DFT results

Calculations on Hf2SnO6 (P-3m1) with r2SCAN meta-GGA yield a V/N of 11 A^3/atom.

As measured, unstrained BN (F-43m) has a volume of 5.91 Å³/atom (diffraction). Calculations on boron nitride (F$\bar{4}$3m) (biaxial ε$_∥$ = -1%, (001) plane) with MACE-MPA-0 (machine-learned potential) yield a V/N of 6 A^3/atom.

With SevenNet-l3i5 (machine-learned potential), we obtain for WMoO6 (P4/nmm) (+1% biaxial strain in the (001) plane) a V/N of 15 A^3/atom.

With DFT (PBE), we obtain for AgAu (P$\bar{6}$m2) a V/N of 18 A^3/atom.

With r²SCAN+D3(BJ), we obtain for F$_6$GeHg (P4/mmm) a V/N of 18 A^3/atom.

When unstrained TiO2 (P42/mnm) is measured, the volume is 10.40 Å³/atom (diffraction). With GFN1-xTB (tight binding), we obtain for titanium(IV) oxide (Fd$\bar{3}$m) (uniaxial strain ε = -1.6% along [001]) a V/N of 21 A^3/atom.

Calculations on VW2 (Fmmm) with DFT (PBEsol) yield a V/N of 15 A^3/atom.

In the lab, CdCl2 (R-3m) shows a volume of 24.94 Å³/atom (diffraction). Calculations on cadmium dichloride (Pnnm) with DFT (PBEsol) yield a V/N of 24 A^3/atom.

With DFT-LDA, we obtain for Ba$_2$NbO$_6$Ru (P4/mmm) (biaxial ε$_∥$ = -1.5%, (110) plane) (remark: doubtful) a V/N of 13 A^3/atom.

With r²SCAN+D3(BJ)-ATM, we obtain for AsO$_{10}$SbTa$_2$ (Pm) (under 10 GPa) a V/N of 12 A^3/atom.

With r2SCAN meta-GGA, we obtain for Hg$_2$STe (P3m1) (biaxial ε$_∥$ = -2%, (0001) plane) a V/N of 30 A^3/atom.

Experiment gives unstrained PbTiO3 (P4mm) a volume of 12.66 Å³/atom (90 K, diffraction). With DFT-LDA, we obtain for tetragonal PbTiO3 (P4mm) (+3% uniaxial strain along [110]) a V/N of 12 A^3/atom.